First-principles data

Within DFT-PBEsol, BaSrPb2O6 (barium strontium lead oxide) in Fm-3m is found to have a calculated band gap of 0.00 eV. PbAs2O6 in P-31m (at 7.5 GPa) was studied in WC, where its calculated band gap equals 2.25 eV. intermetallic TlAl7 in R-3m was studied in DFT (LDA), where its calculated band gap equals 0.00 eV. Ta3NbS10 (tantalum niobium sulfide) in Pm was studied in DFT (LDA), where its calculated band gap equals 0.00 eV. Within HSEsol, Y4Sc3GaN8 (yttrium scandium gallium nitride) in P2/m is found to have a calculated band gap of 1.17 eV. Ca2AlBiO6 (calcium aluminum bismuth oxide) in Fm-3m (at 6 GPa) was studied in DFT-PBEsol, where its calculated band gap equals 1.01 eV. Within RPBE, anatase TiO2 is found to have a calculated band gap of 2.14 eV. As measured, it has a band gap of 3.25 eV (anatase). Within DFT (LDA), PdNi2Si3 in P4mm (-1% uniaxial strain along [100]) is found to have a calculated band gap of 0.00 eV. CsKHCl in P4mm was studied in GW (G0W0 from PBE), where its calculated band gap equals 5.24 eV. Within HSE06@PBE, zinc blende CdTe in F-43m (-4.5% uniaxial strain along [111], other dimensions held) is found to have a calculated band gap of 1.24 eV. In experiments on unstrained CdTe (zincblende, F-43m), the band gap is 1.49 eV (298 K, direct). CoN in F-43m (-2.4% uniaxial strain along [111]) was studied in DFT-PBE, where its calculated band gap equals 0.00 eV. Within hybrid DFT (HSE06), Zn2GaAl3O8 in R-3m (on the lattice of Zn2InAl3O8) is found to have a calculated band gap of 4.90 eV. Within PBEsol0, InGaAlP3 (indium gallium aluminum phosphide) in P3m1 is found to have a calculated band gap of 2.49 eV. InAl3As4 in P-43m (+2.25% uniaxial strain along [001]) was studied in DFT-PBE, where its calculated band gap equals 1.04 eV. Cd2SeTe in P3m1 (+1.6% biaxial strain in the (0001) plane) was studied in hybrid DFT (HSE06), where its calculated band gap equals 1.17 eV. Within PW91, a sheet of HfZrSn2Se8 is found to have a calculated band gap of 0.00 eV. GeSb2Se4 in I-4m2 (at 1.5 GPa) was studied in DFT (r2SCAN), where its calculated band gap equals 0.00 eV. Al5PAs4 in R3m was studied in hybrid DFT (HSE06), where its calculated band gap equals 2.07 eV. Within PBE0, C in Fd-3m is found to have a calculated band gap of 6.26 eV. In the lab, it shows a band gap of 5.4 eV (diamond, 298 K). Hf2ZrTiO8 (hafnium zirconium titanium oxide) in I-42m was studied in DFT-PBEsol, where its calculated band gap equals 3.35 eV. Ag5InSnSb (silver indium tin antimonide) in Pmm2 (+3% biaxial strain in the (001) plane) was studied in DFT-PBEsol, where its calculated band gap equals 0.00 eV. ZnF2 (zinc fluoride) in Pbcn was studied in HSE06@PBE, where its calculated band gap equals 6.19 eV. Experiment gives ZnF2 (P42/mnm) a band gap of 7.0 eV. W4S5Se3 in P3m1 (-2% biaxial strain in the (0001) plane) was studied in GFN1-xTB (tight binding), where its calculated band gap equals 0.79 eV. Within DFT-PBE, TaWRu in P3m1 is found to have a calculated band gap of 0.00 eV. WMoSe2Te2 in P-6m2 (+1% biaxial strain in the (0001) plane) was studied in rVV10, where its calculated band gap equals 0.62 eV. SnGeO4 in F-43m was studied in DFT-PBE, where its calculated band gap equals 1.81 eV. CdI2-type MgBr2 in P-3m1 was studied in GW (G0W0 from PBE), where its calculated band gap equals 6.61 eV. Experiment gives it a band gap of 8.2 eV. ZrGeSiN4 in Pm was studied in DFT (LDA), where its calculated band gap equals 1.73 eV. orthorhombic MgGeN2 (+0.75% uniaxial strain along [001]) was studied in DFT-PBEsol, where its calculated band gap equals 2.77 eV. As measured, MgGeN2 (Pna21) has a band gap of 4.28 eV (film, optical transmittance). Within AM05, intermetallic NiRuAl5 in R3m is found to have a calculated band gap of 0.00 eV. ZrSnS2Se2 in C2 (-1.5% uniaxial strain along [010]) was studied in DFT-PBE, where its calculated band gap equals 1.05 eV. In3GaN4 (indium gallium nitride) in P3m1 was studied in hybrid DFT (HSE06), where its calculated band gap equals 0.85 eV.